compound & space group & functional & remark & formation energy per atom [eV atom⁻¹] & measured \\
\hline
Zr4CuPd3Al4 & P2/m & DFT (r2SCAN) & - & -0.7 & - \\
Cd$_{3}$HgSSeTe$_{2}$ & Amm2, no. 38 & PET-OMAD-S (machine-learned potential) & - & -0.4 & - \\
CaBr$_{2}$ & Fm-3m & LAK & - & -2.4 & CaBr2 (Pnnm): formation enthalpy = -680.4 kJ/mol (298 K) \\
La4CuAu2Ge & Pmm2 & TM & doubtful: it includes the strain energy of another functional's geometry & -0.6 & - \\
Ti$_{2}$N & P-3m1 & vdW-DF-cx & doubtful: it includes the strain energy of another functional's geometry & -1.5 & Ti2N (P42/mnm): formation enthalpy = -397.4 kJ/mol, or -1.373 eV/atom (handbook value quoted as experimental) \\
Ca$_{3}$BAsO$_{3}$ & P6$_{3}$/mmc & DFT-PBEsol & - & -2.4 & - \\
TaSc$_{2}$C$_{2}$ & C2/c & hybrid DFT (HSE06) & - & -0.8 & - \\
PtRu$_{3}$La$_{2}$ & R-3m & SevenNet-l3i5 (machine-learned potential) & - & -0.4 & - \\
Ga$_{3}$Ba$_{2}$Si & P-6m2 & r2SCAN+SOC & - & -0.6 & - \\
Zn$_{2}$Cd$_{2}$STe$_{3}$ & Pmm2 & DFT (r2SCAN) & - & -0.6 & - \\
NiHfGe & Pnma & rSCAN & doubtful: it includes the strain energy of another functional's geometry & -0.8 & - \\
SnNi$_{6}$Nb & P4/mmm & PET-OMat-S (machine-learned potential) & - & -0.2 & - \\
InMgCaNaBr$_{6}$ & R3 & DFT (r2SCAN) & - & -1.8 & - \\
indium gallium aluminum phosphide In$_{2}$GaAlP$_{4}$ & R3m & DFT-PBEsol & - & -0.3 & - \\
Zr$_{2}$Hf$_{2}$S$_{5}$Te$_{3}$ & Pm & HSE06+D3(BJ) & - & -1.5 & - \\
WMoC2 & Amm2 & PET-OMat-S (machine-learned potential) & - & -0.2 & - \\